Simulation summary

F5NaV2 (No. 107) was studied in r2SCAN+U, where its magnetic moment per atom equals 0.00 μB per atom.
Within r2SCAN with spin-orbit coupling, Ag2Te (No. 19) is found to have a r2SCAN spin splitting at the valence band maximum of 29 meV, a valence-band-edge Rashba constant calculated with r²SCAN of 1.20 eV Å, a proportion of spin along one axis at the top of the valence band (r2SCAN meta-GGA) of 69 %, an overall proportion of VBM spin polarization along one axis from r2SCAN of 48 % and a spin splitting at the bottom of the conduction band with the r2SCAN meta-GGA of 14 meV.
Within r2SCAN+U, Fe2GeNi3O8 (No. 160) is found to have a density of 5.67 g/cm³ and a formation energy ΔEcp relative to the most competing phases of 16 meV atom⁻¹.
Ag2Br4Co (No. 121) was studied in r2SCAN+rVV10, where its enthalpy of formation equals -0.46 eV atom⁻¹.
LiPt2Cu (P63/mmc) was studied in r2SCAN, where its enthalpy of formation equals -0.39 eV atom⁻¹.
Within PBE, TbRhIn (P-62m) is found to have a density of 9.66 g/cm³ and a density of states at the Fermi energy of 0.67 per eV per atom.
Within r2SCAN, V3Co2Ni3Pt4 (I-4m2) is found to have a calculated VBM–CBM gap of 0.00 eV.
Cl2IRb (No. 166) was studied in r2SCAN, where its modulus of rigidity equals 5 GPa and its modulus of elasticity in tension equals 13 GPa.
La2Ni12Zn5 (No. 155) was studied in r2SCAN, where its density equals 8.53 g/cm³, its formation energy ΔEcp relative to the most competing phases equals 22 meV atom⁻¹, its cohesive energy of the solid equals 3.98 eV atom⁻¹ and its density of states at the Fermi energy equals 0.67 per eV per atom.
Within r2SCAN+rVV10, NbTaTe (No. 129) is found to have a magnetic moment per atom of 0.00 μB per atom.
rutile PdF2 (P42/mnm) was studied in HSE06, where its magnetic moment per atom equals 0.00 μB per atom.
CaLiN (No. 216) was studied in r2SCANh, where its enthalpy of formation equals -0.72 eV atom⁻¹. Measurements on CaLiN (Pnma) find a formation enthalpy of -217 kJ/mol (powder, high-temperature oxide melt drop solution calorimetry).
ClIPb (No. 62) was studied in DD-RSH-CAM with spin-orbit coupling, where its calculated DD-RSH-CAM minimum direct gap minus fundamental gap equals 0.04 eV.
NdRhSi (No. 109) was studied in r2SCAN, where its atomic volume equals 20.9 Å^3/atom.
Within r2SCAN, LaCu3O4 (Pm-3n) is found to have a density of 6.87 g/cm³, a formation energy ΔEcp relative to the most competing phases of 59 meV atom⁻¹, a cohesive energy of the solid of 4.95 eV atom⁻¹ and a density of states at the Fermi energy of 0.38 per eV per atom.
Pa2UGe (P4/mmm) was studied in r2SCAN, where its atomic volume equals 21.8 Å^3/atom.
Within HSE06, NaPF6 (R-3m) is found to have a magnetic moment per atom of 0.00 μB per atom.
Within r2SCAN, Mn3AsS2 (Immm) is found to have a maximum local magnetic moment of 4.27 Bohr magnetons, a μ_0M_s of 0.00 T, a magnitude of the spin polarization at the Fermi level of 0.0 % and an energy of the lowest non-ferromagnetic order relative to the ferromagnetic state of -21.3 meV per magnetic atom.
Within r2SCAN, CeFe8Rh4 (I4/mmm) is found to have an atomic volume of 14.7 Å^3/atom.
Ni2SiO4 (Fd-3m) was studied in r2SCAN, where its atomic volume equals 9.3 Å^3/atom. As measured, it has a volume of 9.30 Å³/atom (296 K, diffraction).
Mg6NiO8 (Fm-3m) was studied in r2SCAN+U, where its atomic volume equals 9.6 Å^3/atom.
Cs2F4Mg (No. 139) was studied in r2SCAN0, where its calculated VBM–CBM gap equals 9.80 eV.
Within HSE06, LaN2OTa (No. 69) is found to have an enthalpy of formation of -2.04 eV atom⁻¹.
Br2O (No. 141) was studied in r2SCAN+D4, where its atomic volume equals 24.0 Å^3/atom.
Within r2SCAN, BiO6Tb3 (No. 146) is found to have a density of 8.54 g/cm³ and a formation energy ΔEcp relative to the most competing phases of 71 meV atom⁻¹.
Within r2SCAN, YMnIn (Amm2) is found to have a magnetic moment per atom of 0.34 μB per atom.
Within PBE, HfO6Te2 (No. 147) is found to have an enthalpy of formation of -1.77 eV atom⁻¹.
KS2Y (No. 166) was studied in HSE06, where its atomic volume equals 25.9 Å^3/atom. Experimentally, it has a volume of 25.54 Å³/atom (293 K, diffraction).
NiO5SiSr2 (No. 123) was studied in r2SCAN, where its density equals 5.67 g/cm³, its formation energy ΔEcp relative to the most competing phases equals 274 meV atom⁻¹ and its cohesive energy of the solid equals 5.56 eV atom⁻¹.
Within PBE, Li2TiSiO5 (P4/nmm) is found to have an atomic volume of 10.4 Å^3/atom.
MnNb2O6 (R3) was studied in r2SCAN+U, where its atomic volume equals 12.7 Å^3/atom. In the lab, MnNb2O6 (Pbcn) shows a volume of 11.73 Å³/atom (diffraction).
Within r2SCAN+rVV10, H2O2Pb (No. 43) is found to have a density of 6.39 g/cm³, a formation energy ΔEcp relative to the most competing phases of 37 meV atom⁻¹ and a cohesive energy of the solid of 3.81 eV atom⁻¹. As measured, H2O2Pb (phase not stated) has a density of 5.69 g/cm³.